PBEsol run on tetragonal ordered AlAs0.5P0.5 (#115) finished: V/N = 22.0 Å³ per atom
PBE run on tetragonal NiAuMg2 (#123), biaxial ε∥ = -0.5%, (110) plane finished: a-axis length = 4.429 Å, c = 3.299 Å, theoretical density = 7.807 g/cm3, ⟨dNN⟩ = 2.761 Å, shortest Mg–X distance (X in the first shell) = 2.761 Å, maximum first-shell bond length around magnesium = 3.299 Å
LDA+U run on tetragonal ordered Hf0.5Ti0.5O2 (#119) finished: V/N = 12.4 Å³ per atom
SevenNet-l3i5 (machine-learned potential) run on HfZrO4 (Cmmm) finished: structural energy difference relative to the I-4m2 form = 32.39 meV/atom
HSE06@PBE run on tetragonal BiYO2Te (#107), +2.4% [100] uniaxial strain, lateral dimensions fixed finished: calculated band gap = 1.28 eV
LDA (VWN) run on tetragonal FeS (#129) finished: DOS within ~0.2 eV of EF = 0.535 states/eV per atom, average band velocity magnitude at EF = 3.060 10⁵ m/s
PET-OMat-S (machine-learned potential) run on wurtzite InN (P63mc) finished: V/N = 16.1 Å³ per atom [experiment: volume = 15.39 Å³/atom (diffraction)]
PBEsol run on cubic WMn (#221) (remark: not the ground state; doubtful) finished: net spin moment = 0.29 Bohr magnetons per atom
PBEsol run on orthorhombic Pb3Se2Te (#71) finished: calculated direct gap Eg,dir = 0.201 eV
PET-OMAD-S (machine-learned potential) run on L12 LuAl3, biaxial ε∥ = +1%, (001) plane finished: lowest optical phonon frequency at Γ (imaginary shown as negative) = 146.6 cm⁻¹
r2SCAN run on tetragonal K2ZrWO6 (#123), under 9 GPa pressure finished: dilatation ΔV/V = -4.688 %
MACE-MPA-0 (machine-learned potential) run on rhombohedral ordered Mg0.5Zn0.5O (#166), biaxial ε∥ = -1.5%, (0001) plane finished: V/N = 9.7 Å³ per atom
WC run on cubic La2RuMnO6 (#225) finished: calculated band gap = 0.00 eV
PET-MAD-S 1.6+D3(BJ) (machine-learned potential) run on Al3AsSb2 (P3m1), +3% biaxial strain in the (11-20) plane, other dimensions held finished: strain energy per atom = 19.75 meV/atom, mean in-plane stress σ∥ (positive = tensile) = 3.731 GPa
PBEsol run on trigonal In4ScYAs5N (#156) finished: V/N = 26.5 Å³ per atom
PW91 run on wurtzite GaN (#186) finished: V/N = 12.1 Å³ per atom [experiment: volume = 11.52 Å³/atom (diffraction)]
PBE+D3 run on In4GaP3As2 (R3m) (remark: doubtful) finished: GH = 28.34 GPa, E_VRH = 73.24 GPa, elastic stiffness coefficient c11 = 99.44 GPa, elastic stiffness coefficient c12 = 41.64 GPa, elastic stiffness coefficient c13 = 32.59 GPa, elastic stiffness coefficient c33 = 115.8 GPa
rev-vdW-DF2 run on monoclinic ordered GeS0.25Te0.75 (#6) finished: a-axis length = 4.309 Å, b = 4.116 Å, c = 11.91 Å, theoretical density = 5.557 g/cm3, ⟨dNN⟩ = 2.717 Å, conventional-cell β = 93.73 deg
PBE run on orthorhombic Ba4BiAs (#63), biaxial ε∥ = +0.75%, (100) plane finished: maximum first-shell bond length around barium = 4.397 Å, out-of-plane strain normal to (100) = -0.382 %
SevenNet-l3i5 (machine-learned potential) run on hexagonal TiCu (#187) finished: lowest optical phonon frequency at Γ (imaginary shown as negative) = 114.4 cm⁻¹
HSE06@PBE run on Si5GeN8 (Cc), +4.5% shear strain between [001] and [010] finished: calculated direct gap Eg,dir = 5.667 eV
MACE-MPA-0 (machine-learned potential) run on tetragonal Li2ZrWO6 (#83) finished: bulk modulus B0 = 128 GPa
HSE06 run on tetragonal Sr2HfSnO6 (#87) finished: calculated direct gap Eg,dir = 5.994 eV
PBE run on rhombohedral Ti8C5 (#166), -0.75% [0001] uniaxial strain finished: mean lateral strain ε_lat = 0.138 %
PBEsol run on hcp Zn (#194), biaxial ε∥ = +0.75%, (11-20) plane (remark: without LO-TO splitting) finished: highest Γ-point phonon frequency = 153 cm⁻¹ [experiment: unstrained Zn (hcp, P63/mmc): highest zone-centre phonon = 4.57 THz (80 K, Γ3+ mode)]
r²SCAN+rVV10 run on trigonal TaReS2Se2 (#156) finished: V/N = 20.0 Å³ per atom
PBEsol run on monoclinic In5AlP6 (#8) finished: V/N = 24.5 Å³ per atom
LAK run on tetragonal K2Ca2AsBi (#99) finished: bulk modulus B0 = 22 GPa
r2SCAN run on pyrochlore AgTaO3, biaxial ε∥ = +2.4%, (110) plane finished: average electron effective mass = 0.44 m₀
r2SCAN run on rhombohedral ordered Mg0.5Zn0.5HfO3 (#146), biaxial ε∥ = +0.5%, (11-20) plane finished: out-of-plane strain normal to (11-20) = -0.399 %
AM05 run on tetrataenite (NiFe), biaxial ε∥ = -1.5%, (001) plane finished: DOS within ~0.2 eV of EF = 0.642 states/eV per atom, average band velocity magnitude at EF = 4.556 10⁵ m/s, spin polarization near EF = -30.59 %, largest single-site spin moment (m_max) = 2.521 Bohr magnetons [experiment: unstrained Fe0.5Ni0.5 (alloy, Fm-3m): ordered moment = 2.54 μB (single crystal, for Fe, 300 K, disordered, neutron scattering)]
PBE run on Mo4S7Se (Cm) finished: hole eff. mass (directional harmonic avg.) = 0.740 m₀